Computed values

crystal; symmetry; system; theory; remark; result; expt.
ordered Ta0.5Nb0.5C; No. 166; -; rVV10; -; DOS within ~0.4 eV of EF 0.338 states/eV per atom; -
bismuth antimonide (BiSb); No. 160; (11-20) slab, 11.1 Å film; PBEsol+D3; -; E_vac − E_VBM 4.47 eV; -
Hf4CN2(100) surface; No. 139; 11.2 Å film; r²SCAN; doubtful: it includes the strain energy of another functional's geometry; γ_surf 1.72 J m-2; -
Ta4NbVN6; No. 143; -; PBEsol; -; heat of formation -1.33 eV/atom; -
MgZn3O4; Cm; (010) surface, 4.9 Å film; PBE0@PBE; doubtful: differences from other cells or methods may come from unequal k-meshes, smearings or other settings; calculated bandgap energy 4.41 eV; MgZn3O4 (alloy, P63mc): band gap = 3.83 eV (film, optical absorption)
Sn3PtSe8; No. 12; sheet, 2 layers; HSE06@PBE; -; E_vac − E_VBM 6.16 eV; -
copper iron tin sulfide (Cu2FeSnS4); No. 42; -; PBE; -; maximum local spin moment 3.099 μB; -
SnSi2Ge3; Imm2; (010) surface, 12.1 Å film, hydrogen-capped; HSEsol; -; E_vac − E_VBM 4.59 eV; -